First-principles data

* ordered Na₂Mo₀.₅W₀.₅O₄ [F4̄3m], -1.2% axial strain in the [110] direction: HSE06@PBE theoretical smallest valence-to-conduction band gap at the same k-point 6.413 eV
* GaO₃Sc [R3c]: PBEsol0 theoretical smallest valence-to-conduction band gap at the same k-point 5.904 eV
* ordered Sn₀.₅Ge₀.₅C [Cm], +1% equibiaxial strain in (001): rev-vdW-DF2 theoretical smallest valence-to-conduction band gap at the same k-point 1.984 eV
* Lu₂O₃ [P3̄m1]: PBE0@PBE theoretical smallest valence-to-conduction band gap at the same k-point 7.060 eV; vs measured: Lu2O3 (cubic, Ia-3): band gap 5.8 eV
* ZnLa4HgSe8 [I-4], +2% biaxial strain in the (001) plane, other dimensions held: PBEsol+U theoretical smallest valence-to-conduction band gap at the same k-point 1.456 eV
* GeSb₂SeTe₃, isolated sheet, -1% uniaxial strain along the shortest lattice vector: PBE0@PBE (remark: doubtful: the step to a band edge, which was taken from another method's bands, may not hold here) theoretical smallest valence-to-conduction band gap at the same k-point 1.669 eV
* ordered Mg₀.₂₅Zn₀.₇₅S [P3m1], (0001)-plane biaxial strain: +1.5%, cell clamped out of plane: hybrid DFT (HSE06) theoretical smallest valence-to-conduction band gap at the same k-point 3.469 eV; vs measured: Mg0.25Zn0.75S (alloy, P63mc): band gap 3.95 eV (film, 300 K, optical transmission)
* SSeSn [P6₃mc], -1.5% equibiaxial strain in (0001): PBE0@PBE theoretical smallest valence-to-conduction band gap at the same k-point 2.297 eV
* SSeSn₃Te [P3m1]: DFT (r2SCAN) theoretical smallest valence-to-conduction band gap at the same k-point 0.295 eV
* Bi₂O₂Se [I4/mmm], pressure: 3 GPa: DFT-PBEsol theoretical smallest valence-to-conduction band gap at the same k-point 1.407 eV
* CdI2-type Se₂Sn: GW (G0W0@PBE) theoretical smallest valence-to-conduction band gap at the same k-point 1.323 eV; vs measured: smallest direct gap 1.62 eV (optical measurement)
* CuLaSTe [P2₁/c]: rev-vdW-DF2 theoretical smallest valence-to-conduction band gap at the same k-point 0.429 eV